First-principles data

| compound | space group | case | functional | remark | maximum zone-center phonon frequency (no LO-TO splitting) [1/cm] | lab value |
|---|---|---|---|---|---|---|
| marcasite-type ruthenium diarsenide | Pnnm | - | PBEsol | without LO-TO splitting | 306 | - |
| layered hexagonal scandium nitride | - | - | PBEsol | without LO-TO splitting | 502 | ScN (Fm-3m): highest zone-centre phonon 340.7 cm⁻¹ (film, spectroscopic ellipsometry) |
| TiMo$_{3}$Al$_{2}$C$_{2}$ | P3m1 | - | r2SCAN | without LO-TO splitting | 675 | - |
| hcp magnesium | - | - | PBEsol | without LO-TO splitting | 255 | highest zone-centre phonon 7.23 THz (hcp, 290 K, Γ3+ mode, from force-constant fit to measured phonon data) |
| zinc-blende CuCl | F-43m | - | PBEsol | without LO-TO splitting | 169 | highest zone-centre phonon 166 cm⁻¹ (4.2 K, inelastic neutron scattering) |
| TaRuAgAl | I$\bar{4}$m2 | - | PBEsol | without LO-TO splitting | 281 | - |
| NiAs-type titanium monosulfide | - | - | PET-OMAD-S (machine-learned potential) | without LO-TO splitting | 355 | - |
| Pd2AuAgSn | P3m1 | - | PET-MAD-S 1.6 (machine-learned potential) | without LO-TO splitting | 193 | - |
| TaAs2 | I4/mmm | - | PET-OMAD-S (machine-learned potential) | without LO-TO splitting | 221 | TaAs2 (monoclinic, C2/m): highest zone-centre phonon 286.3 cm⁻¹ (single crystal, 10 K, polarized Raman scattering) |
| Cd$_{2}$HgSeTe$_{2}$ | I$\bar{4}$m2 | - | PET-OMAD-S (machine-learned potential) | without LO-TO splitting | 164 | - |
| TiNbN$_{2}$ | P$\bar{6}$m2 | - | PBEsol | without LO-TO splitting | 634 | - |
| LiAlSi | F-43m | - | MACE-MPA-0 (machine-learned potential) | without LO-TO splitting | 347 | - |
| w-BN | P63mc | at 4 GPa | PET-OMAD-S (machine-learned potential) | without LO-TO splitting | 1142 | BN (hexagonal layered (h-BN), P63/mmc) at ambient pressure: highest zone-centre phonon 1365 cm⁻¹ (powder, Raman spectroscopy) |
| ZnSiN2 | P3m1 | - | PBEsol | without LO-TO splitting | 1005 | - |
| NbMoRhAl | P4mm | - | PBEsol | without LO-TO splitting | 332 | - |
| YCdPb | F-43m | - | PET-OMAD-S (machine-learned potential) | without LO-TO splitting | 148 | - |
| Ta$_{2}$VN$_{3}$ | P$\bar{6}$ | - | PBEsol | without LO-TO splitting | 699 | - |
| Al2PAs | I-42d | - | PBEsol | without LO-TO splitting | 422 | - |
| CaCd$_{2}$P$_{2}$ | P$\bar{3}$m1 | ε$_{biax}$ = -1.2% in the (0001) plane | PBEsol | without LO-TO splitting | 262 | - |
| TiRuAl | I4mm | - | PBEsol | without LO-TO splitting | 387 | - |
| YAg | Pm-3m | - | PBEsol | without LO-TO splitting | 124 | - |
| NbHfCN | P4/mmm | - | PET-OMat-S (machine-learned potential) | without LO-TO splitting | 527 | - |
| 2H-silver cobalt oxide | P6$_{3}$/mmc | - | PBEsol | without LO-TO splitting | 647 | - |
| δ-tungsten mononitride | P$\bar{6}$m2 | - | PBEsol | without LO-TO splitting | 484 | - |